Calculated properties

Y2Ir2Ga in Immm / HISS (remark: without LO-TO splitting) / ω_max(Γ): 237 cm⁻¹
Ti4C in I41/amd / PET-OMat-S (machine-learned potential) / bulk modulus B_0: 139 GPa
SnGe5N8 in F-43m, -1.6% equibiaxial strain in (001) / PET-MAD-S 1.6 (machine-learned potential) / directionally averaged lattice thermal conductivity κ_L at room temperature: 32.09 W/(m·K) / lattice thermal conductivity perpendicular to the c axis at room temperature: 32.57 W/(m·K) / c-axis component of the lattice thermal conductivity tensor at room temperature: 31.13 W/(m·K) / lattice thermal conductivity (κ_xx + κ_yy + κ_zz)/3 at room temperature with one isotope per element: 33.81 W/(m·K)
CsZnP in P63/mmc / PET-OMat-S+D3(BJ) (machine-learned potential) / elastic stiffness c44: 12.06 GPa / Poisson's ratio from the Hill-averaged bulk and shear moduli: 0.256 / longitudinal sound velocity v_l (polycrystalline): 3.815 km s⁻¹ / transverse acoustic velocity v_T in polycrystalline form: 2.186 km s⁻¹ / Debye characteristic temperature from elastic data: 238.2 K
Li3MoO3F3 in R3, -2% equibiaxial strain in (0001) / r²SCAN+SOC / computed minimum vertical band gap: 4.563 eV
AuReO4 in I-4 / mBEEF / hole effective mass m_h* harmonically averaged over directions: 1.540 m₀
GeSi3 in P3m1 / GGA-PBEsol (remark: without LO-TO splitting) / ω_max(Γ): 490 cm⁻¹ [measured: Si0.75Ge0.25 (diamond-type random alloy, Fd-3m): highest zone-centre phonon 502 cm⁻¹ (film, 300 K, Raman scattering)]
BaMg2O3 in Immm / MACE-MPA-0 (machine-learned potential) / atomic volume: 13.7 Å3/atom
Ga4AlN5 in I-4 / r²SCAN / hole effective mass m_h* harmonically averaged over directions: 0.457 m₀
Ga6P2AsSb3 in P3m1 / AM05 / atomic volume: 24.8 Å3/atom
WZrC2 in R-3m / rev-vdW-DF2 / computed band gap: 0.00 eV
BaCuSi in P63/mmc / vdW-DF3-opt2 / density of electronic states g(E) within roughly 0.2 eV on either side of the Fermi level: 0.697 states/eV per atom
HfTiMnAu in P4mm / r²SCAN+rVV10 / density of electronic states g(E) within roughly 0.2 eV on either side of the Fermi level: 0.747 states/eV per atom / Fermi velocity averaged over the Fermi surface: 3.470 10⁵ m/s
Zr4Al5B3 in P-6m2 / GGA-PBEsol / density of electronic states g(E) within roughly 0.4 eV on either side of the Fermi level: 0.182 states/eV per atom / isotropic shear modulus μ (Hill approximation): 88.01 GPa / Young's modulus (Voigt–Reuss–Hill average): 218.2 GPa / highest zone-center phonon frequency of the computed cell: 614.0 cm⁻¹ / Poisson's ratio from the Hill-averaged bulk and shear moduli: 0.240 / longitudinal sound velocity v_l (polycrystalline): 7.218 km s⁻¹
In2Ga2As3Sb in P3m1, at 1.5 GPa / optB88-vdW / atomic volume: 27.9 Å3/atom
MgZn2O3 in Cmc21 / GGA-PBEsol (remark: without LO-TO splitting) / ω_max(Γ): 586 cm⁻¹
ZrNi6Al in P4/mmm, +3% biaxial strain in the (110) plane / GGA-PBEsol / softest optical mode frequency at q = 0 (negative if unstable): 128.9 cm⁻¹
SrSnV2O8 in P-3m1 / PET-OMat-S (machine-learned potential) (remark: without LO-TO splitting) / ω_max(Γ): 948 cm⁻¹
Ta2MnFeRu4 in I4/mmm / HSE12s / computed band gap: 0.00 eV
MnRuNiAl in F-43m / HSE / softest optical mode frequency at q = 0 (negative if unstable): 207.8 cm⁻¹
CsInBiH in P3m1 / HSE / computed minimum vertical band gap: 0.425 eV / hole effective mass m_h* harmonically averaged over directions: 0.080 m₀
BaAuGa3 in I4mm / HSE / density of electronic states g(E) within roughly 0.2 eV on either side of the Fermi level: 0.354 states/eV per atom / isotropic shear modulus μ (Hill approximation): 28.75 GPa / Young's modulus (Voigt–Reuss–Hill average): 74.18 GPa / elastic stiffness c11: 98.80 GPa / elastic stiffness c12: 22.96 GPa / elastic stiffness c13: 50.89 GPa
Sr2SCl2 in P-3m1 / r²SCAN+D3(BJ) / enthalpy of formation: -2.71 eV/atom
Mg3ZnO4 in Pm-3m, at 10 GPa / SCAN+rVV10 / computed band gap: 3.28 eV
Pb2NbO4 in I4/mmm / optB86b-vdW / enthalpy of formation: -1.84 eV/atom
Zr2MoAu in P4/mmm / TPSS / density of electronic states g(E) within roughly 0.2 eV on either side of the Fermi level: 0.797 states/eV per atom / Fermi velocity averaged over the Fermi surface: 3.928 10⁵ m/s
RuPb2 in I4/mcm, at 3 GPa / r²SCAN+SOC / computed band gap: 0.00 eV
NiGeSb in R-3m / HSE / computed band gap: 0.00 eV
HfZrAg2Cu2Al2 in P-4m2, fixed HfZrPd2Cu2Al2 cell / HSE12s / density of electronic states g(E) within roughly 0.2 eV on either side of the Fermi level: 0.301 states/eV per atom
MgGa2SnO6 in P-3m1 / rVV10 / enthalpy of formation: -2.02 eV/atom
hcp cobalt in P63/mmc / GGA-PBEsol / density of electronic states g(E) within roughly 0.2 eV on either side of the Fermi level: 0.845 states/eV per atom / spin polarization near E_F: -61.80 % / maximum local spin moment: 1.630 μB [measured: ordered moment 1.71 μB (powder, for Co)]
tetradymite-type Bi2Se2Te, -0.75% equibiaxial strain in (0001) / r²SCAN+D3(BJ) / lattice parameter a: 4.201 Å / c-axis lattice parameter: 30.06 Å / mass per unit volume: 7.627 g/cm3 / mean NN distance: 2.935 Å / minimum first-shell coordination distance d_min of Bi: 2.862 Å / longest Bi–X distance (X = first-shell neighbor): 3.227 Å [measured: unstrained Bi2Se2Te (skippenite, R-3m): density 7.94 g/cm³ (calculated from X-ray cell); unstrained Bi2Se2Te (tetradymite-type, R-3m): a = 4.183, c = 29.137 Å]